PBEsol gives In4SiS4 (Cc, no. 9) (uniaxial strain ∥ [010]: +1%) (remark: doubtful) an electron effective mass of 0.24 m_0.

PBEsol predicts that Sn3As4 (P-43m, no. 215) (at 3 GPa) has a V/N of 26 Å^3/atom.

PBEsol predicts that ZrPdCuIn (P-43m, no. 215) has a V/N of 17 Å^3/atom.

PBEsol predicts that CrAs2 (chromium diarsenide) (C2/m, no. 12) has a V/N of 15 Å^3/atom.

PET-OMat-S (machine-learned potential) predicts that Sn3Si13 (R3m) has an elastic stiffness coefficient c44 of 40.52 GPa, a ν_H of 0.237, a hardness (Vickers, empirical estimate) of 6.928 GPa, a polycrystalline longitudinal sound velocity of 6.396 km/s, an isotropic aggregate V_S of 3.754 km/s and a θ_D from the mean sound velocity of 435.7 K.

HSE03 predicts that SiGe5O12 (Cm, no. 8) has a calculated E_g of 5.2 eV.

r²SCAN predicts that V2FeGa (Ama2, no. 40) has a calculated E_g of 0.0 eV.

Experiment gives NiHf (Cmcm) a formation enthalpy of -96.7 kJ/mol, or -0.501 eV per atom (by direct synthesis calorimetry). HSE06 gives NiHf (R-3m, no. 166) (remark: doubtful: it includes the strain energy of another functional's geometry) a ΔE_f of -0.1 eV atom⁻¹.